DFT results

- IrNi$_3$Si$_8$ in Cmmm: PBEsol volume 13.6 Å³/atom
- Ga$_2$InBN$_4$ in Pm: PET-OMAD-S (machine-learned potential) volume 10.8 Å³/atom
- TaWMo$_2$Se$_8$ in Cm: PBE+D3(BJ) volume 20.1 Å³/atom
- Mg2PbSn2S5 in I4/mmm: PBE volume 23.1 Å³/atom
- Ru$_2$Co$_3$Zn$_5$ in P$\bar{6}$m2: PBE volume 13.2 Å³/atom
- Li4NiHg2Sn in R3m, +0.8% uniaxial strain along [0001]: PBEsol volume 16.2 Å³/atom
- GaAl$_5$P$_3$As$_3$ in P3m1, under an applied pressure of 4 GPa: GFN1-xTB (tight binding) volume 20.6 Å³/atom
- Ba$_2$TiTaO$_6$ in P4/mmm: PBEsol volume 13.1 Å³/atom
- K2SnF6 in P-3: PBEsol volume 15.6 Å³/atom
- Hf$_3$O$_8$ in Cmmm: PBE volume 14.1 Å³/atom
- BaSrZr$_2$O$_6$ in Fm$\bar{3}$m: PBE volume 14.8 Å³/atom
- TaNb$_3$O$_8$ in Cmmm: MACE-MPA-0 (machine-learned potential) volume 12.2 Å³/atom
- D019 yttrium trialuminide in P6$_3$/mmc, -1.2% isotropic strain within the (0001) plane: LDA volume 18.3 Å³/atom
- TaNbO$_5$ in Pm, -3% [001] uniaxial strain: MACE-MPA-0 (machine-learned potential) volume 14.2 Å³/atom
- Nb$_2$W$_3$ in Fmmm, -1.5% isotropic strain within the (001) plane: PET-MAD-S 1.6 (machine-learned potential) volume 16.4 Å³/atom
- Y2GeSiO7 in Cm, +1.5% uniaxial strain along [001]: MACE-MPA-0 (machine-learned potential) volume 14.0 Å³/atom
- ScGe$_2$SbTe$_5$ in P3m1, +1.5% isotropic strain within the (0001) plane: rev-vdW-DF2 volume 29.7 Å³/atom
- In$_4$AlSb$_5$ in Imm2, under an applied pressure of 2 GPa: PBEsol+D3(BJ) volume 31.6 Å³/atom
- MgZn5O6 in P3m1, +1% biaxial strain in the (0001) plane: PBE volume 12.5 Å³/atom
- In$_5$P$_2$As$_2$Sb in Imm2, -3% isotropic strain within the (001) plane: LDA volume 26.8 Å³/atom
- GaBP$_2$ in P$\bar{4}$m2, under an applied pressure of 5 GPa: PET-OMat-S (machine-learned potential) volume 15.3 Å³/atom
- CaGa2S4 in Cccm, -1.5% uniaxial strain along [100]: PET-OMAD-S (machine-learned potential) volume 21.2 Å³/atom; vs expt.: unstrained CaGa2S4 (P21/c): volume 22.55 Å³/atom (270 K, diffraction)
- Be2TaVP2 in P-6m2: MACE-MPA-0 (machine-learned potential) (remark: doubtful: it relaxed to a cell whose proportions differ from the given one's by over 8%) volume 10.8 Å³/atom
- Bi$_4$Se$_3$Te$_3$ in Pm, +0.5% isotropic strain within the (001) plane: PBE+D3(BJ) volume 30.7 Å³/atom
- CuGaSe2 in P3m1: PBEsol volume 22.5 Å³/atom; vs expt.: CuGaSe2 (I-42d): volume 21.76 Å³/atom (293 K, diffraction)
- Sb2Te3 in R-3m, +2% biaxial strain in the (0001) plane: r2SCAN+D3(BJ) volume 33.3 Å³/atom; vs expt.: unstrained Sb2Te3 (R-3m): volume 31.97 Å³/atom (302 K, diffraction)
- SnSi$_4$C$_5$ in R3m, -1% isotropic strain within the (10$\bar{1}$0) plane: LDA volume 11.1 Å³/atom
- MgZnO$_2$ in R3m, +1.2% isotropic strain within the (0001) plane: PBEsol+D3(BJ) volume 11.8 Å³/atom
- Sc$_2$InN$_3$ in C2/m, +2.4% isotropic strain within the (001) plane: PET-MAD-S 1.6 (machine-learned potential) volume 12.1 Å³/atom
- Sc$_3$InAlN$_5$ in Cm, +1.2% isotropic strain within the (100) plane: r2SCAN volume 11.3 Å³/atom
- TaPt2Te6 in C2/m, at 4.5 GPa: r2SCAN+D3(BJ) volume 24.5 Å³/atom
- Zr5C2N3 in C2/m, +0.75% uniaxial strain along [100]: r2SCAN volume 12.5 Å³/atom